Computed values

Zr3VB4 in Pm | PET-OMat-S (machine-learned potential) | volume 12.5 Å³/atom
1T-VCl2 | DFT (LDA) (remark: not the ground state) | net moment 1.00 μB/atom
LiNbO2 in P6_3/mmc, hexagonal, +1% biaxial strain in the (0001) plane | WC | lowest optical phonon at the zone centre (negative if imaginary) 65.08 cm⁻¹
CsCl-type RuAl, +0.8% uniaxial strain along [001] | DFT (PBEsol) | lowest optical phonon at the zone centre (negative if imaginary) 320.3 cm⁻¹
ordered In0.25Ga0.75N in P-4m2, tetragonal | PET-MAD-S 1.6 (machine-learned potential) | volume 12.3 Å³/atom
MgSn5O6 in Cm, at 10 GPa | PBE+D3(BJ) | volume 14.6 Å³/atom
Li8HfO6 in R-3, rhombohedral, +1.5% biaxial strain in the (0001) plane | MACE-MPA-0+D3(BJ) (machine-learned potential) | energy relative to the unstrained cell 2.704 meV/atom | mean in-plane stress, positive in tension 3.226 GPa
CrTaTe4 in P2/m | DFT (LDA) (remark: doubtful: it includes the strain energy of another functional's geometry) | energy of formation -0.17 eV/atom
ordered Al0.5In0.5Sb in R3m, rhombohedral | PBE+D3 | theoretical band gap 0.35 eV
hcp Pd in P63/mmc, -1% biaxial strain in the (10-10) plane | PET-OMAD-S (machine-learned potential) | energy relative to the unstrained cell 1.518 meV/atom | mean in-plane stress, positive in tension -1.552 GPa
rock-salt LaSb in Fm-3m | DFT (PBE) | bulk modulus 52 GPa; vs experiment: bulk modulus 71.5 GPa
CdZnSSe in P3m1, trigonal | HSE06@PBE | theoretical smallest direct gap 2.154 eV; vs experiment: Cd0.5Zn0.5S0.5Se0.5 (wurtzite, P63mc): band gap 2.43 eV (film, 300 K, optical transmission)
HfNbV2O8 in C2/m, monoclinic, no spin | DFT (LDA) | volume 10.6 Å³/atom
In2YAlN4 in P1, triclinic | DFT (PBEsol) (remark: doubtful: it relaxed to a cell whose proportions differ from the given one's by over 8%) | hole mass (harmonic mean over directions) 1.631 m_e | energy relative to the I-4 order -4.298 meV/atom
Sn4STe7 in Pm | rev-vdW-DF2 | density of states within about 0.4 eV of the Fermi level 0.414 states/eV per atom
Na2TiMoO6 in R3, -3% biaxial strain in the (0001) plane | DFT (PBEsol) | lattice constant a 5.233 Å | lattice constant c 13.70 Å | density 4.382 g/cm³ | mean distance to the nearest neighbour 1.910 Å | shortest distance from Na to its first shell of neighbours 2.286 Å | longest distance from Na to its first shell of neighbours 2.485 Å
FePt2Au in P4/mmm, tetragonal | DFT (PBEsol) (remark: not the ground state) | bulk modulus 229 GPa
BaSnSe2Te, sheet | rev-vdW-DF2 | energy of formation -0.55 eV/atom
Na2CO3 in C2/m | DFT (r2SCAN) | mean electron mass 0.61 m_e
C15 Mg2La in Fd-3m, cubic | PET-OMAD-S (machine-learned potential) | elastic constant C11 54.43 GPa | elastic constant C12 24.49 GPa | elastic constant C44 -1.03 GPa
Mg5CdO6 in C2/m, monoclinic | DFT (PBEsol) | mean electron mass 0.32 m_e
ordered AlAs0.5Sb0.5 in R3m, rhombohedral, +2% uniaxial strain along [11-20] | optB88-vdW | energy relative to the unstrained cell 2.887 meV/atom | uniaxial stress, positive in tension 1.699 GPa
CrMnO4 in Cmmm, orthorhombic, at 5 GPa | DFT (PBEsol) | lattice constant a 6.163 Å | lattice constant b 6.167 Å | lattice constant c 2.838 Å | density 5.263 g/cm³ | mean distance to the nearest neighbour 1.866 Å
ordered Ge0.125Si0.875 in Pm, monoclinic, +2.4% uniaxial strain along [001] | GFN1-xTB (tight binding) (remark: without LO-TO splitting) | top optical phonon 434 cm-1
AgNiVO4 in Pnma | PBE+U | energy of formation -1.61 eV/atom
GeSiN2O in Cm, monoclinic | DFT (PBE) | longest distance from Ge to its first shell of neighbours 1.861 Å
ordered Hf0.5Zr0.5N in P4/mmm, tetragonal, -2% uniaxial strain along [100] | rev-vdW-DF2 | density of states within about 0.2 eV of the Fermi level 0.304 states/eV per atom | mean Fermi velocity 10.19 10⁵ m/s | energy relative to the unstrained cell 5.141 meV/atom | uniaxial stress, positive in tension -7.253 GPa
ordered Hf0.5Ti0.5Si2 in Amm2, orthorhombic | DFT (PBE) | longest distance from Ti to its first shell of neighbours 2.803 Å
Hf3S2Se2Te2 in C2/m, monoclinic | r2SCAN+rVV10 (remark: doubtful: it includes the strain energy of another functional's geometry) | energy of formation -1.45 eV/atom
B2 MgSc | PET-MAD-S 1.6 (machine-learned potential) | shear modulus (Hill average) 32.03 GPa | Young's modulus (Hill average) 79.68 GPa | elastic constant C11 69.63 GPa | elastic constant C12 42.94 GPa | elastic constant C44 56.76 GPa | Poisson's ratio (Hill average) 0.244
LaScFe2O6 in R32, rhombohedral | DFT (PBEsol) | energy of formation -2.38 eV/atom
CaHfO2F2 in R3m | SevenNet-0 (machine-learned potential) | elastic constant C44 69.94 GPa | Poisson's ratio (Hill average) 0.307 | longitudinal speed of sound in a polycrystal 5.654 km/s | transverse speed of sound in a polycrystal 2.982 km/s | elastic Debye temperature 428.0 K